First-principles data

1. ordered SnTe0.5Se0.5 [R3m]: r2SCAN+rVV10 magnetic moment per atom 0.00 Bohr magnetons per atom
2. Cl1 H1 O1 Sr1 [P63mc]: the Bethe-Salpeter equation (on r2SCAN's bands) total oscillator strength f_tot of the first bright exciton 6.89 per nm³, ΔE_ST 247.8 meV, polarization-maximized oscillator strength of the lowest bright excitonic transition 10.3 per nm³, S_1 exciton binding energy (BSE) 0.919 eV, energy of the first bright exciton relative to the lowest singlet exciton 0.000 meV, energy difference ΔE between the first non-dark singlet state and the lowest singlet state 0.000 meV
3. As3 Cd4 K1 [R-3m]: r2SCAN meta-GGA magnetic moment per atom 0.00 Bohr magnetons per atom
4. F3 Mo1 Na3 O3 [R3]: r2SCAN meta-GGA calculated energy band gap 4.43 eV
5. Be1 Mg1 Te2 [I-42d]: r2SCAN+rVV10 maximum eigenvalue of the hole effective-mass tensor 0.67 m0, splitting between the top two valence bands at the VBM 0.06 eV, minimum CB to CB+1 separation ΔE_min around the CBM 0.78 eV, closest approach in energy of the top valence band to the next lower band around the VBM 0.00 eV
6. Mg1 O4 Ti1 Zn1 [Imma]: HSE06 hybrid DFT heat of formation -2.64 eV atom⁻¹
7. Cl4 Th1 [I41/amd], compare: structure: DFT (PBEsol) V_0 (PBEsol) 26.74 Å³/atom, E_f (PBEsol) -2.240 eV atom⁻¹; vs expt.: volume = 26.88 Å³/atom (diffraction), formation enthalpy = -285 kcal/mol (298 K)
8. Cl6 Cu1 Ho1 Sn1 [R3]: DFT (PBEsol) static dielectric constant 13.2
9. Ca1 La1 N2 Ni2 [P-4m2]: r2SCAN meta-GGA atomic volume 15.6 Å³/atom
10. Hf2ZrN [P63/mmc]: r2SCAN meta-GGA heat of formation -0.98 eV atom⁻¹
11. B1 C3 Ta4 [Cmcm]: DFT (PBEsol) lowest plasma frequency ω_p along any direction 2.34 eV, maximum directional plasma frequency ω_p,max 5.89 eV, RMS Fermi velocity v_F,rms 6.02 10⁵ m/s, ρλ product 13.4 10⁻¹⁶ Ω m², ρ × λ (best axis) 9.4 10⁻¹⁶ Ω m², (ρλ)_max (worst axis) 47.1 10⁻¹⁶ Ω m²
12. Cu1 Li2 Ti1 [P4/nmm]: r2SCAN meta-GGA heat of formation -0.02 eV atom⁻¹
13. Os1 Sc1 [Pm-3m]: r2SCAN meta-GGA RMS Fermi velocity v_F,rms 5.83 10⁵ m/s
14. Ba1 Ge1 Pt3 [P4mm]: linear response in PBEsol electron-phonon coupling constant λ 0.15
15. double perovskite Sr2DyNbO6: r2SCAN meta-GGA heat of formation -3.40 eV atom⁻¹
16. LiMoO3(OH)·H2O [P21]: r2SCAN+rVV10 heat of formation -1.69 eV atom⁻¹
17. tetragonal YSi2: DFT (PBEsol) ω_ln 15.8 meV, λ_L (clean limit) 47 nm, ξ_0 (clean limit) 118 nm, superconducting gap variation over the Fermi surface 25 %, λ_ep⟨(ħω)²⟩ 434 meV²
18. RbKCu4Si2 [P-6m2]: r2SCAN meta-GGA heat of formation -0.07 eV atom⁻¹
19. Cd3 Li1 Mg1 P3 [Cm]: r2SCAN, averaged at 300 K avg. m_h* 0.34 m0
20. H1 V2 [I41/amd]: r2SCAN meta-GGA magnetic moment per atom 0.00 Bohr magnetons per atom
21. C49 HfGe2: linear response in PBEsol electron-phonon coupling constant λ 0.35
22. rock-salt SrS [Fm-3m]: r2SCAN, fully quasi-harmonic mean linear thermal expansion coefficient at 300 K within the full quasi-harmonic approximation (r2SCAN) 13.9 ppm/K; vs expt.: linear thermal expansion coefficient = 14 10⁻⁶/K (rock salt, 298 K)
23. Br1 Na3 S1 [Pm-3m], gap: HSE06, wavelength: 589, thickness: 500: an independent-particle absorption spectrum (r2SCAN, shifted to HSE06's gap) calculated optical absorption edge minus bandgap 0.01 eV, spread of the absorption onset energy E_onset between polarisations 0.00 eV, absorption coefficient at 589 nm 0.00 per μm, photovoltaic efficiency limit for an absorber thickness of 500 nm 0.8 %, ν_d 17.8
24. Na1 Nb1 O2 [P63/mmc]: r2SCAN+rVV10 atomic volume 11.0 Å³/atom; vs expt.: volume = 11.01 Å³/atom (diffraction)
25. Mg1 O4 Rb4 Zn1 [I222], temperature: 300: r2SCAN meta-GGA maximum directional lattice thermal conductivity at 300 K from the Boltzmann transport equation with r2SCAN 2.23 W/(m K), isotope-pure κ_ph at T = 300 K, averaged over directions (BTE, r2SCAN) 1.29 W/(m K), four-phonon contribution to the total scattering rate of heat-carrying phonons at 300 K (BTE, r2SCAN) 18 %, MFP below which phonons contribute 50% of κ_lat at 300 K (r²SCAN, BTE) 3.0 nm
26. Al1 F1 Li2 O2 [P-3m1], gap: HSE06, wavelength: 589, thickness: 500: r2SCAN with independent particles and HSE06's gap, at long wavelengths static refractive index in the independent-particle approximation 1.58, IPA birefringence Δn(0) in the static limit 0.017
27. PdGeS3 [C2/m]: r2SCAN+rVV10 maximum eigenvalue of the hole effective-mass tensor 1.59 m0, splitting between the top two valence bands at the VBM 0.22 eV, minimum CB to CB+1 separation ΔE_min around the CBM 0.19 eV, closest approach in energy of the top valence band to the next lower band around the VBM 0.11 eV
28. SbS2 [C2/m]: r2SCAN+rVV10 ρ 4.27 g cm⁻³, E_coh 3.18 eV atom⁻¹
29. B3 Ca4 Li1 O9 [Cc]: HSE06 hybrid DFT calculated minimum direct energy gap 5.99 eV
30. C1 N2 Zn1 [I-4m2]: rev-vdW-DF2 magnetic moment per atom 0.00 Bohr magnetons per atom
31. Cs2BrClF2 [Cmmm]: DD-r2SCANH with spin-orbit coupling offset of the lowest direct gap above the band gap computed with DD-r²SCANH 0.07 eV
32. Au1 Na1 O2 [Cmcm]: r2SCAN meta-GGA heat of formation -0.85 eV atom⁻¹